Calculated properties

Experiment gives BeO (wurtzite, P63mc) a band gap of 10.6 eV. With G0W0 with the Bethe-Salpeter equation (from r2SCAN), we obtain for zinc-blende BeO (remark: estimated for the indirect exciton, with the direct one at 10.50 eV) a computed optical gap E_opt from G_0W_0 plus the Bethe-Salpeter equation of 9.55 eV.
With r²SCAN, we obtain for F40In7Mg8Mn [C2] a ΔEf of -3.22 eV atom⁻¹.
With r2SCAN+rVV10, we obtain for Bi4Pb5(1 1 -1) [C2/m] a surface formation energy of 0.44 J m⁻².
Calculations on Be2FePt3 [P4/mmm] with r²SCAN yield a calculated density of 14.96 g/cm3, a ΔE vs. competing phases of -5 meV per atom, a cohesive energy per atom of 5.53 eV atom⁻¹ and a D(EF) of 0.26 per eV per atom.
With r²SCAN, we obtain for SSn3Zr5(0001) [P63/mcm] a surface formation energy of 1.51 J m⁻².
Calculations on the (210) surface of Ti6AuSn [Pm-3] with r²SCAN yield a surface formation energy of 1.87 J m⁻².
With r²SCAN, we obtain for CuFe47Ge16 [I4/mmm] a shear modulus μ of 75 GPa and a modulus of elasticity in tension of 195 GPa.
Calculations on AgLa2Ni2(0 0 1) [Immm] (spin polarisation off) with r2SCAN+rVV10 yield a WF of 2.56 eV.